- Ba2 Bi1 K2 Sb1 [P4̄m2]: r²SCAN static relative permittivity 9.2
- I2 Mo1 O2 [C2/c], at 4 GPa: r²SCAN electronic DOS in a window of about ±0.2 eV centered on the Fermi energy 0.124 states/eV per atom
- Ca1 Mg5 Se6 [C2/m], at 2 GPa: PET-MAD-S 1.6 (machine-learned potential) mean atomic volume 20.8 Å^3/atom
- SrMgNI [P-3m1]: r²SCAN (remark: without LO-TO splitting) highest optical phonon frequency at Γ 473 1/cm
- Ga1 Mg1 Ti1 Zn1 [Pmmm]: PBEsol enthalpy of formation -0.28 eV atom⁻¹
- Pt2 Rh1 Zn1 [P4/mmm]: optB88-vdW softest optical mode frequency at q = 0 (negative if unstable) 113.1 1/cm
- Ni1 O4 Pt1 [C2/m]: r2SCAN+D3(BJ) mean atomic volume 10.7 Å^3/atom
- Ag4 Au2 Nb1 S1 Se7 Ta1 [Pm]: PBEsol longitudinal wave velocity of the polycrystalline aggregate 2.758 km s⁻¹, transverse wave speed cT in a polycrystalline solid 1.496 km s⁻¹, Debye temperature ΘD from the average sound velocity 164.5 K
- ordered W₀.₈Mo₀.₂ [Fmmm], +1.6% uniaxial strain along [010]: PBEsol softest optical mode frequency at q = 0 (negative if unstable) 81.17 1/cm
- NaScPoTe [R-3m]: r²SCAN effective mass of electrons 0.60 m₀
- VMnIrNi [Pmmm], +2% uniaxial strain along [100]: WC (remark: doubtful) electronic DOS in a window of about ±0.2 eV centered on the Fermi energy 0.963 states/eV per atom, mean magnitude of the group velocity on the Fermi surface 2.859 10⁵ m/s, degree of spin polarisation around EF -2.43 %, maximum spin magnetic moment on a single atom 2.496 μB
- H1 Li1 O3 Pr2 [Immm]: PBEsol electronic DOS in a window of about ±0.2 eV centered on the Fermi energy 2.095 states/eV per atom, degree of spin polarisation around EF 99.74 %, maximum spin magnetic moment on a single atom 1.871 μB
- Ni2 Si2 Y1 [I4/mmm], -1% biaxial strain in the (110) plane: PBEsol electronic DOS in a window of about ±0.2 eV centered on the Fermi energy 0.600 states/eV per atom, strain energy per atom 2.309 meV per atom, ⟨σ∥⟩ (tension positive) -2.522 GPa
- LaBr₂ (lanthanum(II) bromide) [R3m], +2.4% biaxial strain in the (0001) plane: optB88-vdW mean atomic volume 34.6 Å^3/atom; vs experiment: unstrained LaBr2 (P63/mmc): volume 33.71 Å³/atom (diffraction)
- Hf1 S6 Se2 Ti1 Zr2 [Cm]: LDA harmonic mean of the directional hole effective masses 0.252 m₀
- YBi2O4Br [P4/mmm]: r²SCAN mean atomic volume 17.4 Å^3/atom; vs experiment: volume 17.10 Å³/atom (diffraction)
- N6 Zn1 [P2₁/c], +2% biaxial strain in the (001) plane: r2SCAN+D3(BJ) (remark: without LO-TO splitting) highest optical phonon frequency at Γ 2272 1/cm
- ordered Al₀.₇₅In₀.₂₅Se [Pm3̄m], -0.8% uniaxial strain along [110]: r²SCAN softest optical mode frequency at q = 0 (negative if unstable) 28.35 1/cm
- Cl2 F1 K1 [P4/mmm], on the lattice of RbCl2F: HSE06 calculated band-gap energy 3.89 eV
- Li1 Rb1 Se1 [P4/nmm], on the lattice of KLiSe: LDA c33 69.63 GPa, c44 6.88 GPa, Poisson's ratio (Voigt–Reuss–Hill average) 0.337, longitudinal wave velocity of the polycrystalline aggregate 3.855 km s⁻¹, transverse wave speed cT in a polycrystalline solid 1.911 km s⁻¹, Debye temperature ΘD from the average sound velocity 226.1 K
- Rb2KZrOF5 [I4mm]: r2SCAN+D3(BJ)-ATM mean atomic volume 18.9 Å^3/atom
- Mo1 V3 [Cmcm]: PBEsol Debye temperature ΘD from the average sound velocity 349.7 K
- Ti2VAlC2 [P3m1]: HSE03 calculated band-gap energy 0.00 eV
- Mo1 Rh2 Zn1 [I4/mmm]: PET-OMAD-S (machine-learned potential) softest optical mode frequency at q = 0 (negative if unstable) 137.9 1/cm
- Cl1 F1 Rb1 [I4/mmm]: PBEsol (remark: doubtful) harmonic mean of the directional hole effective masses 3.537 m₀
- Al1 Ir1 Zr1 [P6₃/mmc]: vdW-DF-C09 electronic DOS in a window of about ±0.2 eV centered on the Fermi energy 0.445 states/eV per atom
- γ-molybdenum monocarbide [P6̄m2]: SCAN mean atomic volume 10.3 Å^3/atom
- O9 Sr3 Ti2 Zr1 [P3̄m1], -2.4% biaxial strain in the (0001) plane: r²SCAN unit-cell edge length a 5.496 Å, c-axis lattice parameter 7.050 Å, density 5.347 g/cm^3, ⟨dNN⟩ 2.101 Å, shortest Ti–neighbor distance in the first coordination shell 1.920 Å, first-shell Ti bond distance (max.) 1.954 Å
- HfTe2 [P63mc]: LAK electronic DOS in a window of about ±0.2 eV centered on the Fermi energy 0.181 states/eV per atom
- CsBrF₆ (cesium hexafluorobromate(V)) [R3̄m], +2.25% biaxial strain in the (11-20) plane, other dimensions held: HSE06 calculated band-gap energy 5.30 eV
- Ag2CdI4 [I-42m], +1.2% biaxial strain in the (100) plane: OFR2 strain energy per atom 0.315 meV per atom, ⟨σ∥⟩ (tension positive) 0.174 GPa
- Al1 Ir1 Mo6 [Pm3̄]: r²SCAN calculated band-gap energy 0.00 eV